DFT results

rVV10 gives rutile FeF2 (P42/mnm) a cell volume per atom of 12.3 Å³ per atom. Experiment gives it a volume of 12.16 Å³/atom (diffraction).

r2SCAN+D4 gives cubic antiperovskite Ni3MgC a cell volume per atom of 10.8 Å³ per atom.